crystal  symmetry  system  functional  result  expt.
platinum disulfide  R3̄m  -  HSE06+D3  average volume per atom 19.3 Å³/atom  PtS2 (P-3m1): volume = 18.26 Å³/atom (diffraction)
Sr₂CeIrO₆ (strontium cerium iridium oxide)  P2₁/c  (010) surface, 11.7-Å-thick slab  PBEsol  computed bandgap 0.00 eV  bulk Sr2CeIrO6 (P21/c): band gap = 0.3 eV (activation fit to high-temperature resistivity)
YCu₄In intermetallic  F4̄3m  Al_In, 1 out of 4  HSE06  computed energy gap between occupied and unoccupied states 0.000 eV  -
Mg2Ni3Si  R-3m  neutral N interstitial, 24-atom cell  vdW-DF3-opt2  DOS near EF (about ±0.4 eV) 0.454 states/eV per atom  -